DFT results

- TiNa2N2 in #164: a learned potential, on a structure that the potential relaxed and DFT didn't mean atomic volume of the structure optimised with a machine-learned potential and not with DFT 14.83 Å3/atom, MLIP formation energy (MLIP-relaxed structure, no DFT relaxation) -0.584 eV atom⁻¹, energy relative to competing phases from a machine-learning potential, on a geometry optimized with the potential but not with DFT 179 meV/atom
- Rh5NiCa2B2 in #127: a learned potential, on a structure that the potential relaxed and DFT didn't mean atomic volume of the structure optimised with a machine-learned potential and not with DFT 13.50 Å3/atom, MLIP formation energy (MLIP-relaxed structure, no DFT relaxation) -0.396 eV atom⁻¹, energy relative to competing phases from a machine-learning potential, on a geometry optimized with the potential but not with DFT 81 meV/atom
- GaCs3H6 in #225: a learned potential, on a structure that the potential relaxed and DFT didn't mean atomic volume of the structure optimised with a machine-learned potential and not with DFT 18.70 Å3/atom, MLIP formation energy (MLIP-relaxed structure, no DFT relaxation) -0.157 eV atom⁻¹, energy relative to competing phases from a machine-learning potential, on a geometry optimized with the potential but not with DFT 86 meV/atom
- Li5PO in #12: a learned potential, on a structure that the potential relaxed and DFT didn't mean atomic volume of the structure optimised with a machine-learned potential and not with DFT 11.51 Å3/atom, MLIP formation energy (MLIP-relaxed structure, no DFT relaxation) -1.320 eV atom⁻¹, energy relative to competing phases from a machine-learning potential, on a geometry optimized with the potential but not with DFT 39 meV/atom
- NiP2H2 in #15: a learned potential, on a structure that the potential relaxed and DFT didn't mean atomic volume of the structure optimised with a machine-learned potential and not with DFT 11.67 Å3/atom, MLIP formation energy (MLIP-relaxed structure, no DFT relaxation) -0.119 eV atom⁻¹, energy relative to competing phases from a machine-learning potential, on a geometry optimized with the potential but not with DFT 146 meV/atom
- PdTlSb2O8 in #65: a learned potential, on a structure that the potential relaxed and DFT didn't mean atomic volume of the structure optimised with a machine-learned potential and not with DFT 12.19 Å3/atom, MLIP formation energy (MLIP-relaxed structure, no DFT relaxation) -1.154 eV atom⁻¹, energy relative to competing phases from a machine-learning potential, on a geometry optimized with the potential but not with DFT 51 meV/atom
- AlI2O6F in #15: a learned potential, on a structure that the potential relaxed and DFT didn't mean atomic volume of the structure optimised with a machine-learned potential and not with DFT 14.62 Å3/atom, MLIP formation energy (MLIP-relaxed structure, no DFT relaxation) -1.262 eV atom⁻¹, energy relative to competing phases from a machine-learning potential, on a geometry optimized with the potential but not with DFT 70 meV/atom
- Mo3W3K2Te6 in #6: a learned potential, on a structure that the potential relaxed and DFT didn't mean atomic volume of the structure optimised with a machine-learned potential and not with DFT 38.09 Å3/atom, MLIP formation energy (MLIP-relaxed structure, no DFT relaxation) -0.343 eV atom⁻¹, energy relative to competing phases from a machine-learning potential, on a geometry optimized with the potential but not with DFT 102 meV/atom
- Mn2BeSrO4 in #121: a learned potential, on a structure that the potential relaxed and DFT didn't mean atomic volume of the structure optimised with a machine-learned potential and not with DFT 11.66 Å3/atom, MLIP formation energy (MLIP-relaxed structure, no DFT relaxation) -2.463 eV atom⁻¹, energy relative to competing phases from a machine-learning potential, on a geometry optimized with the potential but not with DFT 113 meV/atom
- Sn3Mn2Li4O10 in #47: a learned potential, on a structure that the potential relaxed and DFT didn't mean atomic volume of the structure optimised with a machine-learned potential and not with DFT 10.57 Å3/atom, MLIP formation energy (MLIP-relaxed structure, no DFT relaxation) -2.085 eV atom⁻¹, energy relative to competing phases from a machine-learning potential, on a geometry optimized with the potential but not with DFT 46 meV/atom
- NdO5H7 in #11: a learned potential, on a structure that the potential relaxed and DFT didn't mean atomic volume of the structure optimised with a machine-learned potential and not with DFT 8.90 Å3/atom, MLIP formation energy (MLIP-relaxed structure, no DFT relaxation) -1.596 eV atom⁻¹, energy relative to competing phases from a machine-learning potential, on a geometry optimized with the potential but not with DFT 68 meV/atom
- MnK3Se4 in #147: a learned potential, on a structure that the potential relaxed and DFT didn't mean atomic volume of the structure optimised with a machine-learned potential and not with DFT 39.06 Å3/atom, MLIP formation energy (MLIP-relaxed structure, no DFT relaxation) -0.895 eV atom⁻¹, energy relative to competing phases from a machine-learning potential, on a geometry optimized with the potential but not with DFT 203 meV/atom
- MoNaF4 in #5: a learned potential, on a structure that the potential relaxed and DFT didn't mean atomic volume of the structure optimised with a machine-learned potential and not with DFT 14.78 Å3/atom, MLIP formation energy (MLIP-relaxed structure, no DFT relaxation) -2.518 eV atom⁻¹, energy relative to competing phases from a machine-learning potential, on a geometry optimized with the potential but not with DFT 111 meV/atom
- CoSrN in #63: a learned potential, on a structure that the potential relaxed and DFT didn't mean atomic volume of the structure optimised with a machine-learned potential and not with DFT 18.61 Å3/atom, MLIP formation energy (MLIP-relaxed structure, no DFT relaxation) -0.468 eV atom⁻¹, energy relative to competing phases from a machine-learning potential, on a geometry optimized with the potential but not with DFT 27 meV/atom
- HfLa3SiN3S4 in #173: a learned potential, on a structure that the potential relaxed and DFT didn't mean atomic volume of the structure optimised with a machine-learned potential and not with DFT 19.50 Å3/atom, MLIP formation energy (MLIP-relaxed structure, no DFT relaxation) -1.748 eV atom⁻¹, energy relative to competing phases from a machine-learning potential, on a geometry optimized with the potential but not with DFT 354 meV/atom
- NaAsTe2 in #9: a learned potential, on a structure that the potential relaxed and DFT didn't mean atomic volume of the structure optimised with a machine-learned potential and not with DFT 30.71 Å3/atom, MLIP formation energy (MLIP-relaxed structure, no DFT relaxation) -0.408 eV atom⁻¹, energy relative to competing phases from a machine-learning potential, on a geometry optimized with the potential but not with DFT 33 meV/atom
- Ca4CoO5 in R-3m: a learned potential, on a structure that the potential relaxed and DFT didn't mean atomic volume of the structure optimised with a machine-learned potential and not with DFT 12.76 Å3/atom, MLIP formation energy (MLIP-relaxed structure, no DFT relaxation) -2.849 eV atom⁻¹, energy relative to competing phases from a machine-learning potential, on a geometry optimized with the potential but not with DFT 34 meV/atom
- Li6AgInSn2 in Cm: a learned potential, on a structure that the potential relaxed and DFT didn't mean atomic volume of the structure optimised with a machine-learned potential and not with DFT 17.78 Å3/atom, MLIP formation energy (MLIP-relaxed structure, no DFT relaxation) -0.302 eV atom⁻¹, energy relative to competing phases from a machine-learning potential, on a geometry optimized with the potential but not with DFT 92 meV/atom
- Fe2SrSbO6 in #182: a learned potential, on a structure that the potential relaxed and DFT didn't mean atomic volume of the structure optimised with a machine-learned potential and not with DFT 13.86 Å3/atom, MLIP formation energy (MLIP-relaxed structure, no DFT relaxation) -2.001 eV atom⁻¹, energy relative to competing phases from a machine-learning potential, on a geometry optimized with the potential but not with DFT 95 meV/atom
- Zn3BiO3F3 in #176: a learned potential, on a structure that the potential relaxed and DFT didn't mean atomic volume of the structure optimised with a machine-learned potential and not with DFT 12.68 Å3/atom, MLIP formation energy (MLIP-relaxed structure, no DFT relaxation) -1.946 eV atom⁻¹, energy relative to competing phases from a machine-learning potential, on a geometry optimized with the potential but not with DFT 109 meV/atom
- Ir3Lu4Sb3 in #220: a learned potential, on a structure that the potential relaxed and DFT didn't mean atomic volume of the structure optimised with a machine-learned potential and not with DFT 21.53 Å3/atom, MLIP formation energy (MLIP-relaxed structure, no DFT relaxation) -0.745 eV atom⁻¹, energy relative to competing phases from a machine-learning potential, on a geometry optimized with the potential but not with DFT 276 meV/atom
- Be8AlC4N in R3m: a learned potential, on a structure that the potential relaxed and DFT didn't mean atomic volume of the structure optimised with a machine-learned potential and not with DFT 7.24 Å3/atom, MLIP formation energy (MLIP-relaxed structure, no DFT relaxation) -0.484 eV atom⁻¹, energy relative to competing phases from a machine-learning potential, on a geometry optimized with the potential but not with DFT 48 meV/atom
- Al2Be2Fe in #12: a learned potential, on a structure that the potential relaxed and DFT didn't mean atomic volume of the structure optimised with a machine-learned potential and not with DFT 12.34 Å3/atom, MLIP formation energy (MLIP-relaxed structure, no DFT relaxation) 0.004 eV atom⁻¹, energy relative to competing phases from a machine-learning potential, on a geometry optimized with the potential but not with DFT 241 meV/atom
- BeCoB in #129: a learned potential, on a structure that the potential relaxed and DFT didn't mean atomic volume of the structure optimised with a machine-learned potential and not with DFT 7.55 Å3/atom, MLIP formation energy (MLIP-relaxed structure, no DFT relaxation) -0.224 eV atom⁻¹, energy relative to competing phases from a machine-learning potential, on a geometry optimized with the potential but not with DFT 60 meV/atom
- WOF3 in #107: a learned potential, on a structure that the potential relaxed and DFT didn't mean atomic volume of the structure optimised with a machine-learned potential and not with DFT 12.61 Å3/atom, MLIP formation energy (MLIP-relaxed structure, no DFT relaxation) -2.324 eV atom⁻¹, energy relative to competing phases from a machine-learning potential, on a geometry optimized with the potential but not with DFT 172 meV/atom
- RuTiNaO4 in #2: a learned potential, on a structure that the potential relaxed and DFT didn't mean atomic volume of the structure optimised with a machine-learned potential and not with DFT 12.00 Å3/atom, MLIP formation energy (MLIP-relaxed structure, no DFT relaxation) -2.143 eV atom⁻¹, energy relative to competing phases from a machine-learning potential, on a geometry optimized with the potential but not with DFT 61 meV/atom
- Li3BO3 in #9: a learned potential, on a structure that the potential relaxed and DFT didn't mean atomic volume of the structure optimised with a machine-learned potential and not with DFT 8.35 Å3/atom, MLIP formation energy (MLIP-relaxed structure, no DFT relaxation) -2.457 eV atom⁻¹, energy relative to competing phases from a machine-learning potential, on a geometry optimized with the potential but not with DFT 82 meV/atom; vs measured: Li3BO3 (P21/c): volume 8.74 Å³/atom (diffraction)
- NiK3GeO5 in #36: a learned potential, on a structure that the potential relaxed and DFT didn't mean atomic volume of the structure optimised with a machine-learned potential and not with DFT 17.14 Å3/atom, MLIP formation energy (MLIP-relaxed structure, no DFT relaxation) -1.693 eV atom⁻¹, energy relative to competing phases from a machine-learning potential, on a geometry optimized with the potential but not with DFT 70 meV/atom
- MnTlO2 in #12: a learned potential, on a structure that the potential relaxed and DFT didn't mean atomic volume of the structure optimised with a machine-learned potential and not with DFT 13.33 Å3/atom, MLIP formation energy (MLIP-relaxed structure, no DFT relaxation) -1.427 eV atom⁻¹, energy relative to competing phases from a machine-learning potential, on a geometry optimized with the potential but not with DFT 76 meV/atom
- HfHg2F8 in #9: a learned potential, on a structure that the potential relaxed and DFT didn't mean atomic volume of the structure optimised with a machine-learned potential and not with DFT 12.15 Å3/atom, MLIP formation energy (MLIP-relaxed structure, no DFT relaxation) -2.656 eV atom⁻¹, energy relative to competing phases from a machine-learning potential, on a geometry optimized with the potential but not with DFT 21 meV/atom
- La7B2N9 in #174: a learned potential, on a structure that the potential relaxed and DFT didn't mean atomic volume of the structure optimised with a machine-learned potential and not with DFT 15.76 Å3/atom, MLIP formation energy (MLIP-relaxed structure, no DFT relaxation) -1.404 eV atom⁻¹, energy relative to competing phases from a machine-learning potential, on a geometry optimized with the potential but not with DFT 72 meV/atom
- Fe4Pt9Cu3 in Pm-3m: a learned potential, on a structure that the potential relaxed and DFT didn't mean atomic volume of the structure optimised with a machine-learned potential and not with DFT 13.89 Å3/atom, MLIP formation energy (MLIP-relaxed structure, no DFT relaxation) -0.172 eV atom⁻¹, energy relative to competing phases from a machine-learning potential, on a geometry optimized with the potential but not with DFT 88 meV/atom